First-principles data

Crystal & Symmetry & Case & Functional & Result & lab value \\
\hline
C$_4$Hf$_6$Sn$_3$ & No. 187 & - & PBEsol & crystallographic density D$_x$ 11.62 g/cc; energy above the convex hull of competing phases 15 meV/atom; electronic DOS g(E$_F$) 0.29 per eV per atom & - \\
AlCrNiO$_4$ & No. 74 & - & r2SCAN+U & crystallographic density D$_x$ 4.86 g/cc & - \\
KMo$_8$O$_{32}$Pb$_7$ & No. 82 & - & r2SCAN & net magnetization 0.00 μB per atom & - \\
CuCd16Ge8Si8P31 & P1 & - & r2SCANh & computed bandgap energy 1.17 eV & - \\
Ni6Ag3Cd2In13 & P-3m1 & - & r2SCAN & modulus of elasticity in shear 32 GPa; Young's modulus of elasticity 85 GPa & - \\
BGa$_2$Pd$_6$(111) slab & No. 225 & - & PBEsol & workfunction 5.11 eV & - \\
H$_3$La$_2$N$_3$ & No. 12 & compare: mixture & PBEsol against the same mixture relaxed again & PBEsol decomposition energy ΔE$_{decomp}$ (compound minus competing-phase mixture) -14 meV/atom & - \\
α-BiO$_4$Ta & - & - & r2SCAN & mean atomic volume 13.9 Å³ per atom & volume = 13.72 Å³/atom (diffraction) \\
Cs$_2$CuNbTe$_4$ & No. 5 & - & r2SCAN & crystallographic density D$_x$ 4.75 g/cc; energy above the convex hull of competing phases -1 meV/atom; cohesive energy 3.44 eV atom⁻¹ & - \\
RaZn3Se4 & P3121 & - & G0W0 from r2SCAN & quasi-particle gap from single-shot GW 2.53 eV & - \\
Cr3Ir2Au2 & P2/m & - & r2SCAN & heat of formation -0.11 eV atom⁻¹ & - \\
Hf$_2$SiSn(001) slab & No. 51 & slab: large & r2SCAN & hydrogen adsorption energy calculated with the r²SCAN functional 0.31 eV & - \\
Au$_2$Ir$_3$Nb & No. 164 & - & r2SCAN & crystallographic density D$_x$ 18.74 g/cc; energy above the convex hull of competing phases 127 meV/atom; cohesive energy 6.11 eV atom⁻¹; electronic DOS g(E$_F$) 0.28 per eV per atom & - \\
MoS$_2$Te$_2$Ti(0001) slab & No. 166 & - & r2SCAN+rVV10 & surface energy σ 0.20 J m-2 & - \\
C$_{20}$CuHf$_8$S$_{16}$Ti$_{24}$(0001) slab & No. 156 & slab: large & r2SCAN & hydrogen adsorption energy calculated with the r²SCAN functional -0.24 eV; E$_{ads}$ of OH (r2SCAN) 0.82 eV; E$_{ads}$(H) − E$_{ads}$(OH) (r²SCAN) -1.05 eV & - \\
BaCd$_2$Pd$_2$ & No. 139 & - & r2SCAN & modulus of elasticity in shear 18 GPa; Young's modulus of elasticity 50 GPa & - \\
O$_3$PbSn & No. 148 & - & G0W0 from r2SCAN (with r2SCAN's spin-orbit coupling added) & computed lowest direct G₀W₀ quasiparticle gap including SOC 4.90 eV; computed difference between the direct and fundamental band gaps (G0W0+SOC) 0.09 eV & - \\
SiH & P-3m1 & (0001) surface & r2SCAN+rVV10 & surface energy σ 0.08 J m-2 & - \\
NiO$_3$Sr & No. 61 & - & r2SCAN+U & bulk modulus K 96 GPa & - \\
As$_7$ISr$_2$(111) slab & No. 11 & - & r2SCAN & ionisation energy 4.89 eV & - \\
IrNi$_9$Sc$_2$ & No. 187 & - & r2SCAN & net magnetization 0.35 μB per atom & - \\
Cu$_{16}$HgO$_{24}$Sr$_7$ & No. 25 & - & r2SCAN+U & heat of formation -1.46 eV atom⁻¹ & - \\
CuHf$_2$N$_3$ & No. 166 & - & HSE06 & mean atomic volume 12.9 Å³ per atom & - \\
AlB$_4$V & No. 191 & - & r2SCAN & net magnetization 0.00 μB per atom & - \\
AgCsKNbS$_4$ & No. 43 & - & r2SCAN+rVV10 & mean atomic volume 29.6 Å³ per atom & - \\
Mg9Sb2PN3 & P4/mmm & - & derived from a search for surface states (r2SCAN) & semilocal E$_g$(surface)/E$_g$(bulk) 69 % & - \\
CO$_2$-V & - & - & r2SCAN & crystallographic density D$_x$ 3.22 g/cc; energy above the convex hull of competing phases 412 meV/atom; cohesive energy 5.38 eV atom⁻¹ & CO2 (solid, Pa-3): density = 1.53 g/cm³ \\
Cd$_3$I$_5$ & No. 12 & - & r2SCAN+rVV10 & modulus of elasticity in shear 7 GPa; Young's modulus of elasticity 19 GPa & - \\
Co$_7$Ge$_2$ & No. 164 & - & r2SCAN & bulk modulus K 191 GPa & - \\
CuNi$_2$Se$_6$(10$\bar{2}$) slab & No. 14 & - & r2SCAN & hydrogen adsorption energy calculated with the r²SCAN functional 0.31 eV; E$_{ads}$ of CO (r2SCAN) -0.81 eV; E$_{ads}$(H) − E$_{ads}$(CO) (r²SCAN) 1.13 eV & - \\
Bi$_2$CuPb$_2$ & No. 100 & - & r2SCAN & bulk modulus K 50 GPa & - \\
CsHf$_6$N$_{12}$RbSc$_4$ & No. 10 & - & r2SCAN & heat of formation -1.82 eV atom⁻¹ & - \\